Simulation summary

bcc elemental potassium, at 3 GPa by DFT-r2SCAN → λ 0.062, electron mean free path at 300 K 60.58 nm [experiment: K (Im-3m) at ambient pressure: electron–phonon coupling constant = 0.13 (recommended thermodynamic lambda)]
zinc-blende cadmium(II) selenide (No. 216) by DFT-PBEsol → volume per atom 28.2 Å³ per atom [experiment: CdSe (P63mc): volume = 28.05 Å³/atom (diffraction)]
CsCl-type ScCd by DFT-r2SCAN → volume per atom 21.9 Å³ per atom
ZnCdSeTe (Pmm2) by PET-OMAD-S (machine-learned potential) → bulk modulus B_0 49 GPa
Li3As (trilithium arsenide) (No. 194), on the lattice of Li3P by PBEsol+SOC → average electron effective mass 0.27 m0
NbRuRhAl (No. 99) by PET-OMat-S (machine-learned potential) → elastic stiffness c44 89.91 GPa, polycrystalline Poisson's ratio ν (Hill average) 0.343, longitudinal wave velocity of the polycrystalline aggregate 5.781 km s⁻¹, polycrystalline shear wave velocity 2.829 km s⁻¹, θ_D from the mean sound velocity 384.6 K
AlB2-type vanadium diboride (No. 191) by DFT-PBEsol → θ_D from the mean sound velocity 1160 K [experiment: Debye temperature = 850 K (calorimetric, low-temperature specific heat)]
CaTiO3 (calcium titanium trioxide) (No. 148) by DFT-PBEsol → density 3.767 g/cc, mean distance to the closest neighbouring atom 1.960 angstrom, cell length a 5.273 angstrom, lattice parameter c 14.93 angstrom, Ca-site bond length averaged over the 6 nearest neighbours 2.339 angstrom [experiment: CaTiO3 (orthorhombic, Pnma): density = 4.1 g/cm³]
β-H2CdO2, -2.4% biaxial strain in the (0001) plane by GW (G0W0 from PBE) → calculated VBM–CBM gap 3.48 eV [experiment: H2CdO2 (P-3m1): band gap = 4.45 eV (nanostructure, 40 nm, optical absorption)]
Cd3HgS4 (No. 115) by PET-OMAD-S (machine-learned potential) → Hill shear modulus 16.14 GPa, E_Hill 44.43 GPa, elastic stiffness c11 87.32 GPa, elastic stiffness c12 38.64 GPa, elastic stiffness c13 53.92 GPa, elastic stiffness c33 70.78 GPa
rock-salt KBr (Fm-3m), at 6 GPa by DFT-PBEsol (remark: doubtful) → average linear CTE at 300 K 13.44 ×10⁻⁶ K⁻¹, Grüneisen γ(300 K) 1.195 [experiment: KBr (Fm-3m) at ambient pressure: linear thermal expansion coefficient = 43 10⁻⁶/K (293 to 333 K), Grüneisen parameter = 1.43 (adiabatic decompression)]
Ca2Pb (dicalcium plumbide) (No. 225) by DFT-PBEsol → volume per atom 35.6 Å³ per atom